compound  symmetry  case  method  remark  result  measured
Cr3 N1  P6322, no. 182  (0001) in-plane biaxial strain of -1.5%  LDA  -  mean atomic volume 9.6 Å³ per atom  -
La1 S1 Te1 Tl1  R3m, no. 160  -  r²SCAN  doubtful  effective mass of electrons 0.98 m₀  -
Fe1 Ga2 Mn1  P4/mmm, no. 123  -  LDA  -  net magnetic moment μ 0.99 μ_B/atom  -
Ag1 Au1 Sn4  P2/m, no. 10  -  HSE06  -  calculated energy band gap 0.00 eV  -
F6 Mg1 Ti1  Fm-3m, no. 225  -  LDA  -  isotropic Poisson ratio (VRH) 0.328; v_L (polycrystal) 7.255 km s⁻¹; polycrystalline shear wave velocity 3.667 km s⁻¹; θ_D^el 512.1 K  -
Sc6IrRuPt4  C2/m  -  HISS  -  mean atomic volume 17.1 Å³ per atom  -
Ba2 Mn1 O8 Re1 Sr1  R3m, no. 160  -  LDA  doubtful: it includes the strain energy of another functional's geometry  formation enthalpy -2.46 eV per atom  -
Ba1 Hf1 N2  I-42d, no. 122  -  SevenNet-0+D3(BJ) (machine-learned potential)  -  bulk modulus K 76 GPa  -
Au2 Ge2 Sc1 Y1  P3m1, no. 156  -  HSE06  without LO-TO splitting  highest optical phonon frequency at Γ 240 cm-1  -
Bi1 F6 Na1  P312, no. 149  -  WC  -  calculated energy band gap 3.22 eV  -
Pd1 Zr8  I4/mmm, no. 139  -  HSE06  -  formation enthalpy -0.04 eV per atom  -
wurtzite CdTe  -  (11-20) in-plane biaxial strain of +3%  LDA  -  lowest optical phonon frequency at Γ (imaginary shown as negative) 30.68 cm-1  -
Bi1 Ir1 Zr1  F-43m, no. 216  -  HSE12  -  calculated smallest direct gap 1.131 eV  -
SO3  P21/c  +1.5% biaxial strain in the (001) plane  r²SCAN+D3(BJ)  -  mean atomic volume 13.3 Å³ per atom  unstrained SO3 (P21/c): volume 13.78 Å³/atom (diffraction)
Cu4 Sc1 Ti1 Zr6  I4mm, no. 107  (001) in-plane biaxial strain of +1.2%  LDA  -  electronic density of states near the Fermi level (within about 0.4 eV) 0.773 states/eV per atom  -
Hg2SeTe  P3m1  -  LDA  -  formation enthalpy -0.14 eV per atom  -
Cd1 Mg2 Te4 Zn1  P-4m2, no. 115  at a pressure of 3 GPa  rSCAN  -  mean atomic volume 30.8 Å³ per atom  -
Ag1 Li1  R-3m, no. 166  -  r²SCAN  -  room-temperature resistivity 5.9 micro-ohm cm  -
gamma-TiAl  P4/mmm, no. 123  -  PBEsol  -  electronic density of states near the Fermi level (within about 0.2 eV) 0.912 states/eV per atom; average Fermi velocity 3.687 10⁵ m/s; isotropically averaged Drude plasma energy 4.933 eV; ab-plane unscreened plasma frequency 5.103 eV; Drude plasma frequency for light polarized along c 4.573 eV; ρ × λ (directional average) 8.627 10⁻¹⁶ Ω m²  -
Li2 Si1 Te4 Zn1  I-42m, no. 121  -  PBEsol  -  mean atomic volume 28.2 Å³ per atom  -
Al2 Fe1 Mn1  P4/mmm, no. 123  -  PBEsol  -  electronic density of states near the Fermi level (within about 0.2 eV) 0.816 states/eV per atom; average Fermi velocity 2.613 10⁵ m/s; spin polarization around the Fermi energy -57.39 %; polycrystalline shear modulus in the Voigt-Reuss-Hill approximation 105.3 GPa; Young's modulus (Voigt–Reuss–Hill average) 261.3 GPa; C11 274.8 GPa  -
Ga1 Pd1 Sn1  F-43m, no. 216  -  PBEsol  -  formation enthalpy -0.44 eV per atom  -
FeSi  R-3m  -  r²SCAN  -  electronic density of states near the Fermi level (within about 0.4 eV) 0.492 states/eV per atom; polycrystalline shear modulus in the Voigt-Reuss-Hill approximation 131.8 GPa; Young's modulus (Voigt–Reuss–Hill average) 340.3 GPa; C11 437.3 GPa; C12 175.9 GPa; C13 199.1 GPa  FeSi (P213): shear modulus 116.5 GPa (ultrasonic interferometry with synchrotron X-rays), Young's modulus 310 GPa
Ag1 La1 Pt4  F-43m, no. 216  -  WC  -  calculated energy band gap 0.00 eV  -
MgIn2Hf3Ir6  Immm  -  PET-OMat-S (machine-learned potential)  -  polycrystalline shear modulus in the Voigt-Reuss-Hill approximation 89.29 GPa; Young's modulus (Voigt–Reuss–Hill average) 231.8 GPa; highest phonon frequency at q = 0 for the cell used in the calculation 306.7 cm-1; MgHfIr2–InHfIr2 mixing energy (Fm-3m endmembers as reference) 7.444 meV per atom; isotropic Poisson ratio (VRH) 0.298; v_L (polycrystal) 4.417 km s⁻¹  -
Bi1 Cu1 F1 Sr1  P4/nmm, no. 129  -  r²SCAN  -  crystal density 7.248 g/cm3; mean nearest-neighbour distance 2.591 Å; a-axis lattice constant 4.071 Å; lattice constant c 10.48 Å; average distance from the Bi site to its 4 nearest neighbors 2.706 Å  -
As2 Cr1 Ta1  P-3m1, no. 164  -  r²SCAN  -  formation enthalpy -0.45 eV per atom  -
BaLaRu2Ge2  P4mm  -  HSE06  -  C33 25.50 GPa; C44 17.48 GPa; isotropic Poisson ratio (VRH) 0.199; v_L (polycrystal) 3.420 km s⁻¹; polycrystalline shear wave velocity 2.098 km s⁻¹; θ_D^el 235.5 K  -
zinc-blende ZnS  -  (111) in-plane biaxial strain of -2%  TASK  -  calculated smallest direct gap 3.885 eV  unstrained ZnS (sphalerite, F-43m): band gap 3.6 eV
Al1 Ga2 Sr4  R-3m, no. 166  -  r²SCAN  -  formation enthalpy -0.25 eV per atom  -
Al2 Ca1 S4  R-3m, no. 166  -  HSE06+D3  -  a-axis lattice constant 3.770 Å; lattice constant c 38.14 Å; crystal density 2.359 g/cm3; mean nearest-neighbour distance 2.287 Å; shortest S–neighbor distance in the first coordination shell 2.145 Å; largest S–ligand distance in the first coordination shell 2.357 Å  -
SiGe  Pmma  -  HSEsol  -  calculated smallest direct gap 1.107 eV  -